We ran LAK on a neutral interstitial hydrogen atom in trigonal W2SSeTe2 (P3m1, No. 156) (24-atom cell, chemical potentials of the pure elements) (remark: doubtful: it includes the strain energy of another functional's geometry) and found that its formation energy is 1.48 eV.
We ran rev-vdW-DF2 on rhombohedral GeSb2Se2Te2 (R3m, No. 160) and found that its a-axis lattice constant is 4.146 Å, its c is 40.16 Å, its crystallographic density D_x is 6.077 g/cm³, its average nearest-neighbour interatomic distance is 2.883 Å and its average interlayer spacing is 13.39 Å.
We ran GGA-PBEsol on orthorhombic Ga2Al2Bi3As (Fmm2, No. 42) and found that its crystallographic density D_x is 6.334 g/cm³, its average nearest-neighbour interatomic distance is 2.584 Å, its a-axis lattice constant is 8.725 Å, its unit cell dimension b is 8.736 Å, its c is 12.32 Å and its average distance between Bi and its 4 nearest neighbours is 2.733 Å.
We ran r²SCAN on YRh2Si2 (I4/mmm) and found that its density of states N(E) averaged over approximately E_F ± 0.4 eV is 0.403 states/eV per atom.
When the (010) face of monoclinic In2AlGaP4 (Cm, No. 8) (6.1 Å thin film) is calculated with GGA-PBE, the calculated minimum direct band gap is 0.762 eV.
When InGaS2 (P3m1) is calculated with MACE-MPA-0+D3(BJ) (machine-learned potential) (remark: without LO-TO splitting), the highest-frequency Γ mode without LO–TO splitting is 324 cm-1.
We ran LDA on the (110) surface of C (Fd-3m) (3.8 Å film, hydrogen-capped) and found that its ionization energy is 4.06 eV.
We ran r2SCAN+D3(BJ) on a sheet of monoclinic WMoS2Se2 (Cm, No. 8) (1-layer slab) (remark: doubtful) and found that its ionization energy is 5.39 eV.
When the (001) face of monoclinic zirconium nitride fluoride (ZrNF) (P21/c, No. 14) (10.6 Å thin film) is calculated with HSE06@PBE, the E_vac − E_CBM is 1.22 eV.
When TiTaC2 (P4/mmm) is calculated with PET-OMat-S (machine-learned potential), the enthalpy of formation is -0.82 eV atom⁻¹.
We ran GGA-PBE on a substitutional gallium impurity at the silicon site (site 3 of 3) in trigonal ZrSiC2 (P3m1, No. 156) (1 out of 9) and found that its a-axis lattice constant is 3.345 Å, its c is 16.83 Å, its ⟨d⟩ from the doped site to its 4 NNs is 2.119 Å and its per-atom volume change ΔV/V_0 is 1.052 %.
When triclinic WMoSi4 (P-1, No. 2) is calculated with GGA-PBE, the density of states N(E) averaged over approximately E_F ± 0.4 eV is 0.132 states/eV per atom.
We ran revPBE on the (100) surface of α-PbO2-type GeO2 (Pbcn) (6.6 Å film) and found that its calculated minimum direct band gap is 2.062 eV. Experimentally, bulk GeO2 (rutile, P42/mnm) has a band gap of 4.68 eV (10 K, optical absorption).
We ran LDA on the (101) surface of CuO (P42/mmc) (7.7 Å film) and found that its γ_surf is 0.97 J/m^2.
We ran GGA-PBE on a substitutional phosphorus impurity at the oxygen site (site 2 of 2) in orthorhombic tin(IV) oxide (SnO2) (Cmmm, No. 65) (12.5% P doping, -2.4% biaxial strain in the (110) plane) and found that its a-axis lattice constant is 6.689 Å, its unit cell dimension b is 7.959 Å, its c is 3.165 Å, its ⟨d⟩ from the doped site to its 3 NNs is 2.273 Å and its per-atom volume change ΔV/V_0 is 14.42 %.
We ran LDA on rhombohedral Sb2SSeTe (R3m, No. 160) and found that its enthalpy of formation is -0.19 eV atom⁻¹.
We ran GGA-PBE on a sheet of Zn2PbGeO4 (remark: doubtful: the cell and its end members may not have kept one structure) and found that its enthalpy of mixing from the two-dimensional end members ZnPbO2 and ZnGeO2 of the same structure type is -29.96 meV per atom.
When the (010) face of orthorhombic TaNbWC3 (Imm2, No. 44) (8.9 Å thin film) is calculated with GGA-PBE, the vacuum work function is 3.79 eV.
When a neutral native calcium interstitial in monoclinic Ca2Mg4AsN3 (Cm, No. 8) (50-atom cell, chemical potentials of the pure elements) is calculated with PBE+D3(BJ) (remark: doubtful: it includes the strain energy of another functional's geometry), the formation energy is 1.60 eV.
We ran GGA-PBEsol on the (10-10) face of indium mononitride (InN) (9.2 Å thin film) and found that its average nearest-neighbour interatomic distance is 2.089 Å, its slab thickness d between the centres of the outermost atoms is 7.157 Å and its smallest interatomic separation is 2.035 Å.
When triclinic Mg4Sn2SiGeN8 (P1, No. 1) is calculated with LDA (remark: doubtful: it includes the strain energy of another functional's geometry), the mixing energy relative to Mg2SnGeN4 and Mg2SnSiN4 in the Pc structure is 1.960 meV per atom.
When a neutral interstitial hydrogen atom in monoclinic Li5SbO5 (C2/m, No. 12) (44-atom cell, chemical potentials of the pure elements) is calculated with GGA-PBEsol, the formation energy is 1.74 eV.
We ran GGA-PBEsol on the (100) surface of WMoN2 (Imm2) (8.5 Å film) and found that its density of states N(E) averaged over approximately E_F ± 0.2 eV is 0.565 states/eV per atom.
When TiAl2 (Cmmm) is calculated with r²SCAN, the average volume per atom is 15.7 A^3/atom. In experiments on it, the volume is 16.09 Å³/atom (diffraction).
We ran LDA+U on orthorhombic VCrO2Cl2 (Pmm2, No. 25) and found that its lowest optical phonon frequency at Γ (imaginary shown as negative) is 72.20 cm-1.
We ran rev-vdW-DF2 on a neutral selenium-on-hafnium antisite in trigonal HfMoSe3Te (P3m1, No. 156) (24-atom supercell) and found that its density of states N(E) averaged over approximately E_F ± 0.4 eV is 0.285 states/eV per atom.
When monoclinic Co3PdGe4 (C2/m, No. 12) is calculated with MACE-MPA-0 (machine-learned potential), the arithmetic mean of the Voigt and Reuss shear moduli is 62.42 GPa and the isotropic Young's modulus in the Voigt–Reuss–Hill (VRH) scheme is 164.6 GPa.
When Na2SbPN4 (I-4) is calculated with LDA, the average volume per atom is 12.5 A^3/atom.
We ran GGA-PBE on the (100) face of manganese aluminium boride MAB phase (7.2 Å thin film) and found that its magnetic moment is 0.64 μB/atom.
We ran LDA on rhombohedral AgAl6 (R-3, No. 148) and found that its density of states N(E) averaged over approximately E_F ± 0.4 eV is 0.379 states/eV per atom.
We ran GGA-PBE on a neutral Si vacancy (site 6 of 6) in Pt5Ni3Ge2Si6 (Pm) (32-atom cell) and found that its mean radial shift ⟨Δr⟩ of the defect's first neighbours (negative if inward) is 0.022 Å and its largest host-atom relaxation distance is 0.150 Å.
When a sheet of monoclinic SnPtSe4 (P2/m, No. 10) (1-layer slab) is calculated with r2SCAN+rVV10, the energy of cleavage is 0.32 J/m^2.